First-principles data

When SnPd₂Ti₂ in P4/mbm, #127 is calculated with r2SCAN meta-GGA, the theoretical electronic band gap is 0.00 eV. We ran r2SCAN meta-GGA on Os₂LaB₂ in Fddd, #70 and found that its E_form is -0.52 eV/atom. When Bi₂Sn in R3m, #160 is calculated with r2SCAN meta-GGA, the transport spin polarization (negative if minority spins dominate) is 0.0 %. We ran r²SCAN+D4 on TaCuS₃ in Pnma, #62 and found that its V/N is 20.5 A^3/atom. In experiments on it, the volume is 19.80 Å³/atom (diffraction). We ran r2SCAN meta-GGA on ZnSc₃N in Pm3̄m, #221 and found that its V/N is 16.9 A^3/atom. When V3WMn8Al2Si2 in P4/mmm (double counting: fixed, kelvin: 600) is calculated with PBEsol+DMFT at 600 K with a fixed double counting, the magnetic-ion PDOS normalized to the total DOS at the poorer DMFT gap edge (0 when the gap is absent or determined by a wide band) is 0.0 %. We ran HSE06 hybrid DFT on CrVO4-type TiPO₄ and found that its magnetization M is 0.00 μB per atom. We ran r²SCAN+rVV10 on PbLiF₃ in P4mm, #99 and found that its E_form is -2.83 eV/atom. When Y₂SbAs in R3̄m, #166 is calculated with r²SCAN+rVV10, harmonic, the lowest Γ-point optical phonon frequency (r2SCAN, negative if imaginary) is 126 cm-1, the highest Γ-point phonon frequency without LO-TO splitting (r2SCAN) is 195 cm-1, the r2SCAN minimum phonon frequency ω_min over cell-doubling modes (< 0 if imaginary) is 72 cm-1, the largest-magnitude imaginary frequency in the r2SCAN phonon spectrum (shown as negative, 0 if none) is 0 cm-1, the maximum phonon frequency (r2SCAN) is 211 cm-1 and the mean vibrational frequency from the r²SCAN functional is 139 cm-1. When IrPSe in Pca2₁, #29 is calculated with HSE06+D3, the V/N is 15.8 A^3/atom. We ran r²SCAN+rVV10 on RbCoGe2O6 in P-31m and found that its volumetric mass density is 5.43 g/cm³, its energy above the lowest-energy combination of other phases is 169 meV per atom and its atomization energy per atom is 4.77 eV/atom. When Cu2GaAlS4 in I-4 is calculated with r²SCANh, the V/N is 18.5 A^3/atom. We ran r2SCAN meta-GGA on Be₃SrO₄ in P6̄2c, #190 and found that its shear modulus μ is 85 GPa and its elastic modulus (E) is 214 GPa. We ran DFT (PBE) on ZnPdEr in P6̄2m, #189 and found that its E_form is -0.75 eV/atom. When SrB2O4 in C2 is calculated with r²SCAN+rVV10, the incompressibility is 77 GPa. When Mg₂NaKF₆ in Fm3̄m, #225 is calculated with r2SCAN meta-GGA, the incompressibility is 79 GPa. When BaCa(CO3)2 in P21/m is calculated with r2SCAN meta-GGA, the incompressibility is 63 GPa. Measurements on it find a bulk modulus of 57 GPa (barytocalcite, monoclinic, single crystal, 300 K, high-pressure single-crystal and powder XRD). We ran r²SCAN+U on CsCrICl2 in P42/mcm and found that its largest altermagnetic band splitting is 0.52 eV, its avg. altermagnetic splitting ΔE_avg is 0.075 eV and its stabilization energy of the best altermagnetic state over the best non-altermagnetic state is 10.8 meV per magnetic atom. We ran DFT (PBE) on Mg3In2Te6 in C2 and found that its E_form is -0.62 eV/atom. We ran r2SCAN meta-GGA on KLi2AlF6 in P312 and found that its volumetric mass density is 2.47 g/cm³ and its atomization energy per atom is 4.74 eV/atom. When Ga₂BaGeS₆ in P1, #1 is calculated with r2SCAN meta-GGA, the E_form is -1.11 eV/atom. We ran r2SCAN meta-GGA on ZrScP₂ in R3̄m, #166 and found that its E_form is -1.63 eV/atom. We ran r2SCAN meta-GGA on Ti5Hg2C3 in R-3m and found that its V/N is 13.8 A^3/atom. We ran r2SCAN meta-GGA on ZrTaB8 in Amm2 and found that its E_form is -0.41 eV/atom.